Calculated properties

r2SCAN+rVV10 run on monoclinic Cs6S3Br7 in P2 finished: mean atomic volume = 36.3 Å3/atom
r2SCAN+rVV10 run on orthorhombic LuSI in Pmmn finished: mean atomic volume = 32.1 Å3/atom
r2SCAN meta-GGA run on hexagonal GdRh3B2 in P6/mmm finished: mean atomic volume = 13.2 Å3/atom [lab value: volume 13.11 Å³/atom (diffraction)]
DFT (PBEsol) run on matlockite (PbClF) in P4/nmm finished: mean atomic volume = 19.8 Å3/atom [lab value: volume 20.40 Å³/atom (diffraction)]
r2SCAN+rVV10 run on orthorhombic NiP in Pbca finished: mean atomic volume = 12.4 Å3/atom [lab value: volume 12.72 Å³/atom (diffraction)]
r2SCAN meta-GGA run on YScRh5P2 in P4/mmm finished: mean atomic volume = 15.4 Å3/atom
r2SCAN+rVV10 run on BaAg2Te2 in Pnma finished: mean atomic volume = 29.7 Å3/atom
r2SCAN+rVV10 run on Tl3Te4Br in P4/mmm finished: mean atomic volume = 34.8 Å3/atom